BeZnSe$_{2}$ [P3m1, No. 156] was studied in PET-OMat-S (machine-learned potential), where its average volume per atom equals 20.4 A^3/atom.

Within PBE, hcp gadolinium is found to have an average volume per atom of 33.5 A^3/atom. Experiment gives Gd (P63/mmc) a volume of 33.10 Å³/atom (diffraction).

Within PBE, In$_{4}$Al$_{4}$P$_{4}$SbAs$_{3}$ [R3m, No. 160] is found to have an average volume per atom of 25.7 A^3/atom.

Si$_{3}$GeSn$_{2}$ [Imm2, No. 44] was studied in PBEsol, where its average volume per atom equals 24.9 A^3/atom.